First-principles data

tetragonal FeCo4 (space group No. 87), dilute Pd solute | r²SCAN | Pd solution energy E_sol: 0.36 eV | palladium solution energy E_sol at saturation: 0.44 eV | Pd-induced volume change per dopant atom: 4.4 Å^3
triclinic Al7VSi8O28 (space group No. 1) | r²SCAN | volume: 10.7 Å^3/atom
BaSbF5 (space group Pbcm) | r²SCAN | B0: 30 GPa
PtGe64 (space group R-3m), interstitial Li | a hydrogen-like model (on r2SCAN's band mass) (remark: a hydrogen-like estimate) | donor depth below Ec: 0.00 eV | deepest defect energy level (above the VBM or below the CBM, whichever is closer): 0.00 eV
monoclinic InB3O6(11-1) slab (space group No. 5) | r²SCAN | surface energy: 0.81 J/m²
orthorhombic Fe5Si (space group No. 71) | r²SCAN | crystal density: 7.45 g/cm3 | formation energy ΔEcp relative to the most competing phases: 13 meV atom⁻¹ | crystal binding energy relative to isolated atoms: 4.81 eV/atom | D(EF): 0.76 per eV per atom
orthorhombic W3Cr5(001) slab (space group No. 38), NM calculation | PBEsol | surface energy: 3.37 J/m²
monoclinic MgZn23Ga24O24N24 (space group No. 8) | HSE06 | theoretical Eg (with SOC): 1.82 eV
Cu3Si (space group P63/mmc) | r²SCAN | volume: 11.7 Å^3/atom
tetragonal CuNi2O4(110) slab (space group No. 141) | r²SCAN | work function Φ: 5.74 eV
monoclinic AgGe3Te4 (space group No. 6) | r2SCAN+rVV10 | ΔHf: -0.04 eV/atom
RbNa2SbSe4 (space group I-42m), (100) surface | r²SCAN | IP: 6.00 eV
Ag8MgZn15Al8O32 (space group I-4) | r2SCANh | theoretical band gap: 1.69 eV
trigonal NiCuSb2(01-11) slab (space group No. 164), NM calculation | r²SCAN | surface energy: 0.80 J/m²
PrBi7Zr6O24 (space group P1) | r²SCAN | volume: 14.8 Å^3/atom
MgO (space group Fm-3m) | r2SCAN+rVV10 | volume: 9.2 Å^3/atom [experiment: volume 9.34 Å³/atom (diffraction)]